tetragonal ordered Hf₀.₅Ti₀.₅O₂ (I-4m2, No. 119), neutral hafnium-site vacancy, 30-atom supercell; DFT (PBEsol); calculated width of the largest electronic gap close to E_F: 2.175 eV; calculated E_LUMO − E_HOMO: 0.000 eV; vs lab value: Hf0.5Ti0.5O2 (orthorhombic, Pbcn): optical gap = 3.42 eV (film, annealed, indirect allowed transition, XPS Hf:Ti 0.38:0.62, optical absorption)
tetragonal Bi₂O₂Se (I4/mmm, No. 139), neutral bismuth-site vacancy, 25-atom supercell; DFT (PBEsol) (remark: doubtful: the moment doesn't fit the electron count, so bands are partly filled on this k-mesh); calculated width of the largest electronic gap close to E_F: 0.943 eV; calculated E_LUMO − E_HOMO: 0.000 eV
hexagonal BeSe (P6₃mc, No. 186), neutral selenium-site vacancy, -3% biaxial strain in the (0001) plane, 36-atom supercell; DFT (PBEsol); calculated width of the largest electronic gap close to E_F: 2.292 eV; calculated E_LUMO − E_HOMO: 2.292 eV; vs lab value: undoped BeSe (F-43m): band gap = 4.2 eV
α-Si₃N₄, selenium at the nitrogen position (site 1 of 4), 1 of 16 replaced; AM05; calculated width of the largest electronic gap close to E_F: 2.685 eV; calculated E_LUMO − E_HOMO: 0.201 eV; vs lab value: undoped Si3N4 (P31c): optical gap = 5.6 eV (powder, diffuse reflectance edge)